- Ru5Rh (Cm): r²SCAN Ru 4d orbital occupancy per atom 7.1, mean energy of the filled ruthenium 4d states measured from the Fermi level -3.30 eV, Rh 4d orbital occupancy per atom 8.1, mean energy of the filled rhodium 4d states measured from the Fermi level -3.54 eV
- MgAu6Ge (I4/mmm): r²SCAN nearest-neighbour spacing d(Au–Au) 2.82 Å, distance between the nearest magnesium and gold atoms 2.83 Å, distance between the nearest gold and germanium atoms 2.86 Å
- hexagonal CsCdCl3 (P63/mmc): r²SCAN+rVV10 shifted to the HSE06 gap static index of refraction (electronic only) 1.78, ion-clamped dielectric constant 3.15, refractive index at a wavelength of 589 nm 1.81, long-wavelength birefringence 0.005, birefringence value (Δn) at λ = 589 nm 0.005, Abbe's number 35 [expt.: refractive index 1.75 (at 589 nm, along c, grain immersion in white light)]
- Y2Au4InAl3 (P-4m2): r²SCAN unscreened Drude plasma frequency ħω_p 5.58 eV, lowest bare plasma energy over all polarisations 5.16 eV, lowest plasmon energy ħω_pl 11.40 eV, quasi-static Q_LSPR (−ε1/ε2) at 633 nm 0.50, percentage of solar radiation absorbed by an opaque slab 38 %, visible light transmittance of a 10 nm film 38 %
- Ba3In2NpO9 (P-3m1): r²SCAN energy above hull (E_hull) 0.0 meV atom⁻¹, E_coh 5.50 eV per atom, volumetric mass density 7.37 g/cm^3, energy of formation including the spin-orbit interaction -2.797 eV per atom
- BaO (Pm-3n): r²SCAN+rVV10 ΔEf -2.60 eV per atom [expt.: BaO (Fm-3m): formation enthalpy -553.5 kJ/mol]
- Pt2Cm2O7 (Fd-3m): HSE calculated energy band gap 2.50 eV
- Ba2Co3N2 (Cmce): r²SCAN distance between the nearest cobalt and nitrogen atoms 1.79 Å, distance between the nearest barium and nitrogen atoms 2.79 Å